Formula & Symmetry & System & Functional & Remark & Theoretical lowest direct bandgap [eV] & experiment \\
\hline
ordered In$_{0.4}$Ga$_{0.6}$P$_{0.6}$As$_{0.4}$ & Cm & -2.25% biaxial strain parallel to (100) & HSE06@PBE & - & 1.282 & - \\
Zr2SnGeO8 & I-42m & - & HSE & - & 4.007 & - \\
lanthanum lutetium oxide & P$\bar{3}$m1 & under 3 GPa pressure & GGA-PBE & - & 3.381 & LaLuO3 (perovskite, Pnma) at ambient pressure: optical gap 5.6 eV \\
ordered Mg$_{0.25}$Zn$_{0.75}$Te & Pm & - & PBE0@PBE & - & 2.921 & Mg0.25Zn0.75Te (alloy, F-43m): band gap 2.4 eV (UV-vis-NIR transmittance) \\
Br$_3$Cs$_2$F$_3$In$_2$ & R3m & - & GGA-PBEsol & - & 2.816 & - \\
ordered SnPtS$_{3.5}$Se$_{0.5}$ & P3m1 & - & HSE06@PBE & doubtful: the step to a band edge, which was taken from another method's bands, may not hold here & 1.863 & - \\
indium gallium nitride InGa$_5$N$_6$ & Cm & ε$_{biax}$ = -1.5% in the (001) plane, all other strains zero & HSE06@PBE & - & 2.647 & - \\
Na2Be3S4 & P-6m2 & +1.2% biaxial strain in the (0001) plane & HSE06@PBE & - & 3.507 & - \\
aluminum antimonide & F$\bar{4}$3m & uniaxial strain ∥ [001]: -3% & GGA-PBE & - & 1.480 & unstrained AlSb (F-43m): smallest direct gap 2.15 eV \\
HfZrSi2O8 & I-4m2 & - & AM05 & - & 4.985 & - \\
Ca3Ga2O5Cl2 & I4/mmm & -2% uniaxial strain along [110] & PBE+D3(BJ) & - & 3.328 & - \\
ordered Cd$_{0.5}$Zn$_{0.5}$S$_{0.5}$Se$_{0.5}$ & P3m1 & under 4 GPa pressure & GW (G₀W₀@PBE) & - & 1.570 & Cd0.5Zn0.5S0.5Se0.5 (wurtzite, P63mc): band gap 2.45 eV (film, 300 K, optical transmission) \\
Al$_3$AsSb$_2$ & Imm2 & - & PBE0@PBE & - & 2.368 & - \\
Sb$_2$Se$_2$Te & R3m & -1% biaxial strain parallel to (0001) & PBE+D3 & - & 0.383 & - \\
ordered Sc$_{0.25}$Al$_{0.75}$N & Pm$\bar{3}$m & under 12 GPa pressure & GW (G₀W₀@PBE) & - & 3.490 & - \\
ordered Sr$_{0.5}$Ca$_{0.5}$HfO$_3$ & P4/mmm & - & r²SCAN & - & 4.671 & - \\